DFT results

compound & space group & system & functional & remark & result & observed \\
\hline
CrMo2N4W & P3m1 & - & DFT-PBE & doubtful & cell length a 2.841 angstrom; lattice constant c 11.10 angstrom; volumetric mass density 10.36 g/cm³; average nearest-neighbor distance 2.124 angstrom; shortest center-to-vertex distance in the Mo coordination polyhedron 2.150 angstrom; longest center-to-vertex distance in the Mo coordination polyhedron 2.243 angstrom & - \\
NTc & P6_3/mmc & - & optB88-vdW & - & calculated E_gap 0.00 eV & - \\
Al2AsP & Ima2 & - & TPSS & - & hole effective mass mh* harmonically averaged over directions 0.323 m_0 & - \\
cubic perovskite CaHfO3 & Pm-3m & - & revTPSS & - & calculated E_gap 3.79 eV & - \\
Y4PSe3 & Pm-3m & - & DFT-PBE & - & lowest optical-branch frequency at the BZ center (negative for an imaginary mode) 65.38 cm-1 & - \\
O4SiSn & P2 & - & DFT-PBEsol & - & ΔEf -2.11 eV per atom & - \\
PbBr2 & - & sheet & DFT (LDA) & - & conduction-band effective mass 0.29 m_0 & - \\
Mo3S8W & Pmm2 & +1.8% shear deformation between [100] and [010] & PBE+D3(BJ) & - & E_strain 0.361 meV per atom; shear stress 0.370 GPa & - \\
AlCu2Sn & P-6m2 & - & DFT-PBE & doubtful & density of states within about 0.2 eV of the Fermi energy 0.298 states/eV per atom & - \\
AlGa5P6 & Cm & -1% axial strain in the [010] direction & DFT-PBE & - & hole effective mass mh* harmonically averaged over directions 0.225 m_0; E_strain 0.934 meV per atom; applied uniaxial stress (σ > 0 for tension) -1.342 GPa & - \\
PdNi3Sn2Si2 & Pm & - & DFT-PBEsol & - & mean first-shell distance ⟨R⟩ for the Sn site 2.723 angstrom & - \\
Pb2SeTe & R3m & lattice fixed to that of Hg2SeTe & DFT-HSE06 & - & calculated Eg^dir 0.826 eV & unstrained PbSe0.5Te0.5 (alloy, Fm-3m): band gap 0.3 eV (300 K, optical gap) \\
CuO6Zn5 & P3m1 & - & DFT-PBEsol & - & cell length a 3.225 angstrom; lattice constant c 15.65 angstrom; volumetric mass density 5.729 g/cm³; average nearest-neighbor distance 1.962 angstrom; shortest center-to-vertex distance in the O coordination polyhedron 1.946 angstrom; longest center-to-vertex distance in the O coordination polyhedron 2.003 angstrom & - \\
Ir2GeSi & P21/m & - & MACE-MPA-0 (machine-learned potential) & without LO-TO splitting & top zone-centre optical mode 400 cm-1 & - \\
TaNbP2 & Fmm2 & - & rev-vdW-DF2 & - & density of states within about 0.4 eV of the Fermi energy 0.234 states/eV per atom & - \\
CoFeNi2 & F-43m & - & DFT-PBE & doubtful: it includes the strain energy of another functional's geometry & ΔEf 0.05 eV per atom & - \\
BaO6PbTi2 & Pmm2 & - & DFT-r2SCAN & doubtful: it relaxed to a cell whose proportions differ from the given one's by over 8% & conduction-band effective mass 0.75 m_0 & - \\
AgAlO2 & P4/mmm & lattice fixed to that of AgGaO2 & optB86b-vdW & doubtful & density of states within about 0.2 eV of the Fermi energy 0.166 states/eV per atom & - \\
Ge5Si & P3m1 & ε_biax = +0.75% in the (11-20) plane & DFT-PBEsol & - & calculated Eg^dir 0.178 eV & - \\
GeSi3Sn2 & I-4m2 & - & DFT-PBEsol & - & atomic volume 25.0 Å^3/atom & - \\
Al2GaIn2Sb5 & Cm & - & optB88-vdW & doubtful: the gap is so narrow that the bands may be inverted & conduction-band effective mass 0.02 m_0 & - \\
Al2CoNi & Fm-3m & - & DFT-PBE & without LO-TO splitting & top zone-centre optical mode 339 cm-1 & - \\
NbO4Ti & P-4m2 & - & DFT-PBE & - & ΔEf -2.67 eV per atom & - \\
N5Sc4Y & I4/mmm & - & AM05 & - & atomic volume 11.9 Å^3/atom & - \\